Computed values

crystal  symmetry  system  measured  functional  result
Ta4NbGe3  #140  spin-orbit: if heavy  -  the Boltzmann equation for a metal (on r2SCAN's electron-phonon coupling, with PBEsol's spin-orbit correction)  phonon contribution to the electrical resistivity at 300 K 42.96 uOhm cm; minimum over directions of the phonon-limited resistivity ρ at 300 K (r2SCAN, with SOC correction if any) 40.25 uOhm cm; ratio of worst-direction to best-direction resistivity in r2SCAN, after any SOC correction 1.23; electronic mean free path ℓ at T = 300 K from r²SCAN, with any spin–orbit coupling correction included 4.5 nm; electron Drude lifetime τD at T = 300 K from r2SCAN, with spin–orbit correction if any 8.9 fs; electrical resistivity of a square nanowire 8 nm wide at 300 K (r2SCAN, with any SOC correction) 55.5 uOhm cm
Gd2Ni7  #166  -  -  r2SCAN  incompressibility 146 GPa
rippite (KNbSi2O7)  -  -  -  Boltzmann equation in r2SCAN  fraction of the phonon thermal conductivity carried by interband tunneling at 300 K (r2SCAN BTE) 41.57 %; lattice thermal conductivity anisotropy κ_max/κ_min at 300 K (r2SCAN) 1.44; lowest directional κL at 300 K (r2SCAN) 1.57 W/(m K); r2SCAN average phonon linewidth-to-frequency ratio at 300 K 5.1 %; lattice thermal conductivity (κxx + κyy + κzz)/3 at 300 K (r2SCAN, BTE) 2.03 W/(m K)
Cu2ZnGeTeS3  #1  temperature: 600, bands: hse06, carriers: electrons, doping: 19  -  AMSET without the carriers' screening of phonons (r2SCAN's bands fitted to HSE06's, with spin-orbit coupling)  AMSET thermopower at n = 10¹⁹ cm⁻³ and T = 600 K -254 μV K⁻¹; n-type PF_max at 600 K calculated with AMSET 12.9 μW/(cm K²); AMSET power factor at 600 K and optimal electron doping along the most favourable axis 15.6 μW/(cm K²); thermoelectric power factor (PF) anisotropy ratio, best/worst axis, with electron doping optimised for the best axis (AMSET, T = 600 K) 1.4; peak n-type ZT at 600 K with an assumed lattice thermal conductivity 0.54
Li2SrSnO4  #121  -  -  r2SCAN+rVV10  cell volume per atom 13 Å³ per atom
SrLa4Zn5  P4/mmm  -  -  r2SCAN+rVV10  formation energy -0.3 eV atom⁻¹
(001)-oriented Cu2CdSiTe2Se2 surface  #42  -  -  r2SCAN  γ_surf 0.3 J/m^2
zinc-blende GaP  #216  temperature: 300, grain: 1  thermal conductivity = 77 W/(m K) (300 K, handbook value)  r2SCAN  LTC in the direction of easiest heat flow at 300 K from the phonon Boltzmann equation at the r2SCAN level 102.07 W/(m K); mean κ_lat at 300 K with no phonon–isotope scattering (r2SCAN phonon BTE) 112.97 W/(m K); 4ph scattering rate Γ_4ph normalised by the total rate for heat-carrying modes at 300 K (BTE with r2SCAN force constants) 14.8 %; phonon mean free path at 50% cumulative lattice thermal conductivity at 300 K (BTE, r2SCAN) 730.7 nm; phononic thermal conductivity κph parallel to the crystallographic a axis at 300 K from the BTE at the r2SCAN level 102.07 W/(m K); κ_lat,b (300 K, BTE, r2SCAN) 102.07 W/(m K)
AgZn2AlSe4  I-4  -  -  a fit to the RPA's screening (on r2SCAN's bands)  screening parameter μ 1.22 Å⁻¹
SrCa2CdO4  #166  temperature: 300  -  r2SCAN  c-axis lattice thermal conductivity at 300 K from the Boltzmann transport equation with r2SCAN 4.99 W/(m K)
Fe5Al6  Immm  -  -  r2SCAN+rVV10  maximum local magnetic moment 2.46 Bohr magnetons; saturation magnetization 0.00 T; absolute spin polarisation at the Fermi level 0.00 %; magnetic energy difference ΔE = E_other − EFM (lowest-energy other order) -17 meV per magnetic atom
A15 Mo3Os  #223  -  -  G₀W₀@r2SCAN  G0W0 electron lifetime at 2 eV 6.9 fs; electron λ_inel (2 eV, G₀W₀) 2.9 nm; electron λ_inel (5 eV, G₀W₀) 1.1 nm; G0W0 hole lifetime at 2 eV 10.2 fs; hole IMFP at 2 eV (G0W0) 2.7 nm